Within r²SCAN+rVV10, NaKSi8 in P2_1/c is found to have a volume of 24 Å3/atom.
Within HSE06+D3, CrTlS2 in R3m is found to have a theoretical direct band gap of 1.93 eV and a D_calc of 6.61 g cm⁻³.
Within r²SCAN+D4, ThCuNTe in P4/nmm is found to have a volume of 20 Å3/atom.
RbLi2Bi in Fm-3m was studied in DFT-HSE06, where its theoretical direct band gap equals 1.02 eV.
In experiments on Al4SiC4 (P63mc), the bulk modulus is 182 GPa (powder, 295 K, energy-dispersive synchrotron X-ray diffraction to 6 GPa). Within DFT-r2SCAN, alpha-Al4SiC4 is found to have a bulk modulus of 180 GPa.
Within r²SCANh, BiLaRa2O6 in R-3 is found to have a net magnetic moment μ of 0.0 μ_B/atom.
Within DFT-PBE, Hf4TiGa3 in I4/mcm is found to have a net magnetic moment μ of 0.0 μ_B/atom.
LiZnHB2O5 in P1 was studied in DFT-HSE06, where its volume equals 10 Å3/atom.
Within DFT-HSE06, TaLuPbSrO6 in R3 is found to have a theoretical VBM–CBM gap of 4.8 eV.
Within DFT-PBEsol, Sn4NdSb4 in P-3m1 is found to have a volume of 30 Å3/atom.
Na2GeP2S6 in P312 was studied in r²SCAN+rVV10, where its net magnetic moment μ equals 0.0 μ_B/atom.
NpNi2Si2 in I4/mmm was studied in DFT-PBE, where its volume equals 15 Å3/atom.
Within DFT-r2SCAN, CoSr4O5 in Pmmn is found to have a volume of 16 Å3/atom.
Within a test of r²SCAN+U's magnetic order (no splitting calculated), CrRb2Cl2F4 in I4/mmm is found to have a mean AM spin splitting at the HSE06 level of 0.000 eV.
ZnCu3Ni5Mn in Cm was studied in DFT-r2SCAN, where its net magnetic moment μ equals 0.5 μ_B/atom.
Au2USi in Cmcm was studied in DFT-r2SCAN, where its net magnetic moment μ equals 0.0 μ_B/atom.
Within r²SCAN+rVV10, EuS3 in Aea2 (remark: the magnetic order is undecided) is found to have a net magnetic moment μ of 1.8 μ_B/atom.
Within HSEsol, cesium tetrachloropalladate(II) in C2/m is found to have a net magnetic moment μ of 0.0 μ_B/atom.
LuHoS3 in R32 was studied in r²SCAN+rVV10, where its volume equals 24 Å3/atom.
When CdV2O4 (Fd-3m) is measured, the density is 5500 kg/m³. CdV2O4 in I41/a was studied in DFT-HSE06, where its theoretical direct band gap equals 3.05 eV and its D_calc equals 5.63 g cm⁻³.
Within DFT-PBE, TaMo2Ge3Si3 in P4/nmm is found to have a volume of 15 Å3/atom.
LaPtGe in I41md (compare: elements) was studied in RPBE, where its volume calculated with the RPBE functional equals 23.89 Å3/atom and its formation energy computed using the RPBE functional equals -1.090 eV atom⁻¹.
RuNa2SbO6 in R-3 was studied in DFT-r2SCAN, where its largest atomic magnetic moment equals 1.40 μB, its magnetisation μ_0M equals 0.00 T and its energy by which FM order is favored over the best competing order equals -230 meV per magnetic atom.
VAlB3 in Cmcm was studied in DFT-r2SCAN, where its formation energy per atom equals -0.3 eV atom⁻¹.
YbLa2O4 in Fd-3m was studied in DFT-r2SCAN, where its bulk modulus equals 98 GPa.
Within DFT-r2SCAN, TiBeBaO4 in Cm is found to have a net magnetic moment μ of 0.0 μ_B/atom.
Within DFT-r2SCAN, CsLaO2 in P63/mmc is found to have a net magnetic moment μ of 0.0 μ_B/atom.
CuScSe2 in P3m1 was studied in DFT-r2SCAN, where its formation energy per atom equals -1.3 eV atom⁻¹.
Within an independent-particle absorption spectrum (r²SCAN, shifted to G0W0's gap), RhNaO2 in Fd-3m (gap: G0W0, wavelength: 589, thickness: 500) is found to have an Abbe no. of 11.6.
MoBr2Cl in Pmmn was studied in r²SCAN+rVV10, where its formation energy per atom equals -0.9 eV atom⁻¹.
Fe2GeO4F in C2/c was studied in r²SCAN+U, where its maximum altermagnetic splitting ΔE_max equals 0.37 eV, its mean altermagnetic spin-splitting energy ⟨ΔE⟩ equals 0.100 eV and its energy of the lowest non-altermagnetic order relative to the lowest altermagnetic order equals 8.0 meV per magnetic atom.
HoNi2Ge2 in I4/mmm (compare: elements) was studied in RPBE (remark: 4f levels left out), where its volume calculated with the RPBE functional equals 16.58 Å3/atom and its formation energy computed using the RPBE functional equals -0.649 eV atom⁻¹.